With HSE06@PBE, we obtain for InS (P63/mmc) (on the lattice of InSe) a calculated direct band gap of 1.104 eV. As measured, unstrained InS (β, orthorhombic) has a smallest direct gap of 2.58 eV.
With r²SCAN, we obtain for LiMnRhO4 (Imma) a largest local spin magnetic moment μ_spin of 2.896 Bohr magnetons.
With LDA, we obtain for cadmium metaarsenate (CdAs2O6) (P-31m) a V/N of 11.0 Å^3/atom. Experimentally, it has a volume of 10.91 Å³/atom (293 K, diffraction).
Calculations on Cs2PdAgF6 (Fm-3m) with GGA-PBEsol yield a formation energy from the elements of -1.90 eV per atom.
Calculations on a sheet of WZrTiS6 with HSE (remark: doubtful: this k-mesh is coarse for a metal) yield an electron work function of 5.63 eV.
Calculations on KMo2AgC2 (P-6m2) (+1.5% uniaxial strain along [0001]) with GGA-PBE yield an average transverse strain of -0.286 %.
Calculations on CuZnW2O8 (P2) with GGA-PBE yield a formation energy from the elements of -1.77 eV per atom.
Calculations on La4Rh3 (I-43d) (+1% equibiaxial strain in (110)) with MACE-MPA-0 (machine-learned potential) yield an E_strained − E_unstrained of 1.189 meV/atom and a mean in-plane normal stress in the tension-positive convention of 0.728 GPa.
With GGA-PBE, we obtain for HfZrMo2N4 (P-6m2) (+2% biaxial strain in the (0001) plane) a V/N of 11.5 Å^3/atom.
With LDA, we obtain for cubic perovskite cesium zinc trifluoride a lowest Γ-point phonon frequency excluding acoustic modes (imaginary reported as negative) of 122.5 cm^-1, a one-third of the trace of the high-frequency dielectric tensor of 2.871, a long-wavelength index of refraction (isotropic average) of 1.694 and a birefringence (ne − no) of 0.000.
Calculations on ordered BaFe2S1.5Se1.5 (Amm2) with WC (remark: doubtful) yield a density of electronic states g(E) within roughly 0.4 eV on either side of the Fermi level of 0.706 states/eV per atom.
Calculations on rutile-type zirconium oxide (P42/mnm) with LDA yield a formation energy from the elements of -3.80 eV per atom. As measured, ZrO2 (P21/c) has a formation enthalpy of -3.802 eV per atom (at 298.15 K).
With CHGNet 0.3.0 (machine-learned potential), we obtain for HfTi3AlN3 (P-3m1) a V/N of 12.1 Å^3/atom.
Calculations on a 2D sheet of LiSbBr4 with PW91 yield a calculated energy band gap of 2.06 eV.
Calculations on HgZnTe2 (R3m) with GGA-PBE yield a lattice constant a of 4.525 Å, a lattice parameter c of 22.24 Å, a calculated density of 6.585 g/cm³ and an average nearest-neighbor distance of 2.725 Å.
With rev-vdW-DF2, we obtain for ordered W0.5Mo0.5Se2 (P-6m2) a V/N of 20.6 Å^3/atom.
Calculations on Sr2InVO6 (Fm-3m) with GGA-PBEsol yield a V/N of 12.6 Å^3/atom.
Calculations on ZrVN2 (R-3m) (P = 6 GPa) with BLYP yield a density of electronic states g(E) within roughly 0.2 eV on either side of the Fermi level of 0.546 states/eV per atom and an avg. Fermi velocity vF of 3.938 10⁵ m/s.
Calculations on SnCdS2 (P4/mmm) with rVV10 yield a density of electronic states g(E) within roughly 0.2 eV on either side of the Fermi level of 0.182 states/eV per atom and an avg. Fermi velocity vF of 6.714 10⁵ m/s.
With PBE0@PBE, we obtain for beta-silicon carbide (-3% (001) biaxial strain, out-of-plane dimension fixed) a calculated direct band gap of 6.437 eV. Measurements on unstrained SiC (3C, F-43m) find a smallest direct gap of 6.0 eV (298 K).
With GGA-PBEsol, we obtain for Ba3Hf2SnO9 (P4/mmm) a formation energy from the elements of -3.14 eV per atom.
Calculations on cristobalite-type boron arsenate (+1% [110] uniaxial strain) with GGA-PBE yield a lattice constant a of 4.612 Å, a lattice parameter c of 6.844 Å, a calculated density of 3.417 g/cm³, an average nearest-neighbor distance of 1.522 Å, a smallest first-neighbour distance of oxygen of 1.482 Å and a maximum distance from O to its first-shell neighbors of 1.482 Å. Measurements on unstrained BAsO4 (tetragonal, I-4) find a = 4.467, c = 6.79 Å and a density of 3.64 g/cm³ (298 K).
With GGA-PBEsol, we obtain for orthorhombic cobalt monophosphide a density of electronic states g(E) within roughly 0.2 eV on either side of the Fermi level of 0.518 states/eV per atom.
With HSE03, we obtain for siderite (FeCO3) (R-3c) (spins ferromagnetic) a magnetic moment of 0.80 μB per atom.